Calculations on NaInClI (R3m) (at 2 GPa) with PBE yield an average volume per atom of 30.3 A^3/atom.
With PBEsol, we obtain for Li2NbSbO6 (R3) an average volume per atom of 11.2 A^3/atom.
Calculations on cubic LaCoO₃ with PBEsol yield an average volume per atom of 10.8 A^3/atom. Experiment gives LaCoO3 (Pm-3m) a volume of 11.15 Å³/atom (diffraction).
With PBEsol, we obtain for PdNiGe₂ (Pmn2₁) an average volume per atom of 14.6 A^3/atom.
With Vashishta (force field), we obtain for 4H-SiC (P6₃mc) (+1% uniaxial strain along [0001]) an average volume per atom of 10.3 A^3/atom. When unstrained SiC (R3m) is measured, the volume is 10.33 Å³/atom (diffraction).
Calculations on PdAuSn8 (C222) with r2SCAN yield an average volume per atom of 24.8 A^3/atom.
With PBE, we obtain for InYAl₂N₄ (P4̄2m) (+0.5% biaxial strain in the (110) plane) an average volume per atom of 13.7 A^3/atom.
With PBEsol, we obtain for YScN₂ (Imma) an average volume per atom of 12.8 A^3/atom.
Calculations on TlAlH₄ (I4/mcm) (+4.5% biaxial strain in the (001) plane) with PBE yield an average volume per atom of 12.9 A^3/atom.
With MACE-MPA-0 (machine-learned potential), we obtain for MnFeNi₆ (Pmm2) an average volume per atom of 11.3 A^3/atom.
With MACE-MPA-0 (machine-learned potential), we obtain for RuIr₃O₈ (R3̄) an average volume per atom of 10.1 A^3/atom.
With PBE, we obtain for BaSrZr₂Se₆ (P6̄m2) an average volume per atom of 28.4 A^3/atom.